| formula | space group | case | theory | remark | result | lab value |
|---|---|---|---|---|---|---|
| c-hafnium dioxide | - | - | GGA-PBE | - | polycrystalline transverse sound velocity 3.224 km s⁻¹; Debye temperature derived from elastic moduli 481.9 K | HfO2 (P21/c): Debye temperature 484 K (polycrystal, from elastic constants, from sonic-resonance elastic moduli) |
| CoFe2Pd | #47 | ε_biax = -1% in the (010) plane | GGA-PBEsol | - | distance from cobalt to the furthest atom in its first coordination sphere 2.907 angstrom; (010) out-of-plane strain 1.588 % | - |
| GeN2OSi | #9 | ε_biax = -3% in the (001) plane | GGA-PBE | doubtful | total energy per atom referenced to zero strain 18.27 meV atom⁻¹ | - |
| stannite CuGaS4Zn2 | - | -1.5% [001] uniaxial strain | GGA-PBEsol | without LO-TO splitting | highest-frequency Γ mode without LO–TO splitting 351 cm-1 | - |
| wurtzite aluminum arsenide | - | - | SCAN | - | calculated lowest direct band-gap energy E_dir 2.239 eV | AlAs (cubic, F-43m): smallest direct gap 2.95 eV |
| Cd3Ga2Ge3C2 | P-6m2 | at 3 GPa | DFT-LDA | - | density of states within about 0.2 eV of the Fermi energy 0.428 states/eV per atom | - |
| Cu5Ni | #187 | - | GGA-PBE | - | volume 11.8 Å³/atom | - |
| Fe3Ni4Hg | Pmmm | +0.8% biaxial strain in the (001) plane | vdW-DF-cx | - | density of states within about 0.2 eV of the Fermi energy 0.808 states/eV per atom; spin polarization near the Fermi level -55.43 %; maximum local spin moment 2.831 Bohr magnetons | - |
| ordered Ge0.5Si0.5O2 | #65 | +1.5% [100] uniaxial strain | vdW-DF-C09 | - | calculated lowest direct band-gap energy E_dir 2.403 eV | - |
| In4YSc3N8 | P3m1 | -3% biaxial strain in the (11-20) plane, other dimensions held | SevenNet-0 (machine-learned potential) | - | total energy per atom referenced to zero strain 24.70 meV atom⁻¹; mean in-plane normal stress in the tension-positive convention -8.874 GPa | - |
| RuCoPtAg | Pmmm | at 4.5 GPa | LDA (VWN) | - | density of states within about 0.2 eV of the Fermi energy 1.626 states/eV per atom; avg. Fermi velocity vF 2.563 10⁵ m/s; spin polarization near the Fermi level -17.60 %; maximum local spin moment 1.403 Bohr magnetons | - |
| AlGa4InN6 | #156 | uniaxially strained by -3% along [0001], zero transverse strain | revPBE | - | direction-averaged hole mass mh (harmonic mean) 0.704 m_e | - |
| Ir2RhTa | #123 | - | WC | - | density of states within about 0.2 eV of the Fermi energy 0.399 states/eV per atom; avg. Fermi velocity vF 6.028 10⁵ m/s | - |
| ordered Sn0.5Si0.5O2 | #31 | ε_biax = +0.5% in the (001) plane | vdW-DF-C09 | - | volume 10.2 Å³/atom | - |
| O6PbSrZr2 | #123 | - | HSE | - | calculated lowest direct band-gap energy E_dir 4.413 eV | - |
| AlIn2N3 | #36 | +2.25% biaxial strain in (100), no Poisson relaxation | GGA-PBEsol | - | direction-averaged hole mass mh (harmonic mean) 0.195 m_e; total energy per atom referenced to zero strain 14.53 meV atom⁻¹; mean in-plane normal stress in the tension-positive convention 7.619 GPa | - |
| C11b HfPd2 | - | ε_biax = +2.4% in the (001) plane | GGA-PBE | - | volume 17.6 Å³/atom | - |
| Al4Mo2NiRh | #166 | P = 4 GPa | GGA-PBE | - | volume 13.8 Å³/atom | - |
| CuLiO2 | #166 | - | MACE-MPA-0 (machine-learned potential) | not the ground state | relative energy E_rel (reference: C2/m structure) 79.39 meV atom⁻¹ | - |
| 3C-silicon carbide | - | ε_biax = +2% in the (001) plane | GGA-PBEsol | - | lowest zone-center optical phonon frequency (negative if imaginary) 762.3 cm-1 | - |
| GeHf2O8Sn | #71 | - | GGA-PBEsol | - | lowest zone-center optical phonon frequency (negative if imaginary) 48.90 cm-1; mean electronic dielectric constant ε∞ 4.608; orientationally averaged refractive index in the long-wavelength limit 2.147 | - |
| MoB2 | P63/mmc | at 8 GPa | GGA-PBEsol | - | volume 8.8 Å³/atom | MoB2 (P6/mmm) at ambient pressure: volume 8.14 Å³/atom (diffraction) |
| rock salt indium(III) nitride | #225 | - | GGA-PBE | - | volume 12.9 Å³/atom | InN (P63mc): volume 15.39 Å³/atom (diffraction) |
| ordered Ta0.5Nb0.5V2 | #216 | - | SevenNet-0 (machine-learned potential) | - | polycrystalline longitudinal elastic wave velocity vl 5.571 km s⁻¹; polycrystalline transverse sound velocity 2.327 km s⁻¹; Debye temperature derived from elastic moduli 316.7 K | - |